fluorite-type PtSn2 (space group Fm-3m) by DFT (PBEsol) → volume 22.5 Å³/atom; vs experiment: volume 22.25 Å³/atom (diffraction)